the study of a defect in HSE06 (on r2SCAN's structures) predicts that F replacing O (FO) in alpha-lithium aluminum oxide has a dopant donor level below the CBM (HSE06) of 1.65 eV, a HSE06 defect acceptor level above the VBM of 6.77 eV and an ionisation energy of the defect's deepest level with respect to the nearer band edge (HSE06) of 1.65 eV. r²SCAN gives LuInO3 (P63cm) a net spin moment of 0.0 μB/atom. r²SCAN gives the (111) surface of LaOs2B2 (Fddd) a work function Φ of 3.0 eV. r²SCAN predicts that ScGe4Te2 (R-3m) has a cell volume per atom of 27 A^3/atom. r2SCAN+D4 predicts that AlTiTeSe2Cl (P-3m1) has a formation energy of -1.2 eV/atom. r²SCAN gives the (101) surface of LaPt12 (I4/mmm) a surface energy σ of 1.4 J m⁻². r²SCAN gives Sc15HfO24 (R-3) a cell volume per atom of 12 A^3/atom. a search for surface states (r2SCAN) gives SrGeO2(OH)2 (Fdd2) (remark: may differ on a face or cut of like energy) a theoretical combined extension of occupied and unoccupied surface states into the gap of 0.35 eV, a theoretical extent of occupied surface states into the band gap of 0.35 eV and a theoretical in-gap extent of unoccupied surface states below the bulk CBM of 0.00 eV. r²SCAN predicts that ThAg2In (Fm-3m) has a shear modulus of elasticity of 24 GPa and a Young's modulus E of 67 GPa. RPBE gives KMnO4 (Pnma) (compare: mixture) a volume V from the Hammer–Hansen–Nørskov functional (RPBE) of 19.86 A^3/atom and an E_form (GGA-RPBE) of -1.498 eV/atom. In experiments on it, the volume is 16.20 Å³/atom (diffraction) and the formation enthalpy is -813 kJ/mol (298 K). HSEsol predicts that Mg2ZnO3 (Immm) has a theoretical band gap of 4.9 eV. r²SCAN predicts that LiCu2Te2 (Pmma) has a cell volume per atom of 22 A^3/atom.